First-principles data

- M'-type dysprosium tantalate, +2% equibiaxial strain in (010): DFT (PBEsol) unit-cell parameter a 5.222 Å, unit-cell edge length b 5.333 Å, c 5.408 Å, mass per unit volume 9.053 g cm⁻³, mean NN distance 1.993 Å, minimum first-shell distance around Dy 2.315 Å; vs experimental value: DyTaO4 (P2/c): a = 5.129 Å (300 K, synchrotron powder XRD, on the paper's own axes)
- ordered Cd0.75Zn0.25S0.5Se0.5 [Cm]: r2SCAN meta-GGA E_f -0.79 eV per atom
- GaInBN3 [P3m1]: DFT-LDA atomic volume 10.5 Å^3/atom
- GeSb2SeTe3, freestanding sheet, uniaxial ε = -1% along the shortest lattice translation: GLLB-SC (remark: doubtful: the k-points may have missed a band edge, or a crossing of bands) calculated electronic band gap 0.57 eV
- intermetallic W2CuAl5 [P4/mmm], +1.6% equibiaxial strain in (110): PET-MAD-S 1.6 (machine-learned potential) atomic volume 14.9 Å^3/atom
- K3SbTe4 [R3c]: PW91 m_h* (harmonic average over directions) 0.932 m_e
- aluminum [Fm-3m], +1% equibiaxial strain in (001): PBEsol+D3(BJ) (remark: doubtful) total energy per atom referenced to zero strain 2.254 meV per atom
- ZrTi3O8 [P-4m2], +3% uniaxial strain along [001], other dimensions held: rigid-ion Morse (force field) total energy per atom referenced to zero strain 7.851 meV per atom, applied uniaxial stress (σ > 0 for tension) 6.677 GPa
- Mo3Al5 [P4/mmm]: MACE-MPA-0 (machine-learned potential) lowest optical-branch frequency at the BZ center (negative for an imaginary mode) 65.46 cm⁻¹
- Rh2Au2CTe [P4mm]: DFT (PBEsol) (remark: doubtful) electronic DOS in a window of about ±0.2 eV centered on the Fermi energy 0.450 states/eV per atom
- CrTiCN [Cm], -1.5% equibiaxial strain in (001): DFT-LDA electronic DOS in a window of about ±0.4 eV centered on the Fermi energy 0.553 states/eV per atom, largest local magnetic moment (spin contribution) 1.109 Bohr magnetons
- arsenic triiodide [R-3], at a pressure of 2 GPa: DFT-LDA (remark: without LO-TO splitting) ω_max(Γ) 213 cm⁻¹; vs experimental value: AsI3 (R-3) at ambient pressure: highest zone-centre phonon = 216 cm⁻¹ (solid-state vibrational spectra)
- ordered Sn0.5Ge2.5Pb2 [Imm2]: DFT (PBEsol) atomic volume 30.8 Å^3/atom
- cadmium manganese chloride (CdMnCl4), freestanding sheet, uniaxial strain ε_yy = -2%, y in-plane and ⊥ shortest lattice vector: PBE+U E_vac − E_CBM 3.56 eV
- ZrW2 [Fd-3m]: SCAN electronic DOS in a window of about ±0.2 eV centered on the Fermi energy 0.451 states/eV per atom
- intermetallic CuCoNi [I4mm]: SevenNet-l3i5 (machine-learned potential) (remark: without LO-TO splitting) ω_max(Γ) 322 cm⁻¹
- tin silicide (SnSi2) [I-4m2], ε_biax = -2.25% in the (001) plane, all other strains zero: DFT (PBEsol) total energy per atom referenced to zero strain 13.31 meV per atom, ⟨σ_∥⟩ (tension positive) -4.065 GPa
- manganese nickel zinc telluride (MnNiZn2Te4) [Pmm2], +1% equibiaxial strain in (001): DFT (PBEsol) (remark: doubtful) calculated electronic band gap 0.00 eV
- MgZr2N3Cl [P4/mmm]: DFT (PBEsol) lowest optical-branch frequency at the BZ center (negative for an imaginary mode) 65.07 cm⁻¹
- Ga3P2As [P3m1]: DFT (PBE) (remark: without LO-TO splitting) ω_max(Γ) 355 cm⁻¹
- Cs4Cl3Br [Pmmm]: HSE06@PBE calculated smallest direct gap 5.977 eV
- ordered Si0.5Ge0.5 [R-3m], +1% strain applied along the [11-20] axis: DFT (PBE) (remark: without LO-TO splitting) ω_max(Γ) 464 cm⁻¹; vs experimental value: Si0.5Ge0.5 (diamond-type random alloy, Fd-3m): highest zone-centre phonon = 490 cm⁻¹ (film, 300 K, Raman scattering)
- intermetallic NbMo [Pm-3m]: DFT-LDA (remark: without LO-TO splitting) ω_max(Γ) 261 cm⁻¹
- GeSi2O6 [C2], +2.4% axial strain along [001] at fixed cross-section: DFT-LDA electron effective mass 0.60 m_e